Compound	Space group	Case	measured	Method	Remark	Calculated VBM–CBM gap [eV]
α-Cu2V2O7(0 1 0) slab	-	5.1 Å film	bulk Cu2V2O7 (Fdd2): band gap = 2.13 eV (powder, diffuse reflectance)	HSE06	not the ground state	2.69
Ce1 Cl1 Te1	P4/nmm	-	-	PBEsol	-	0.00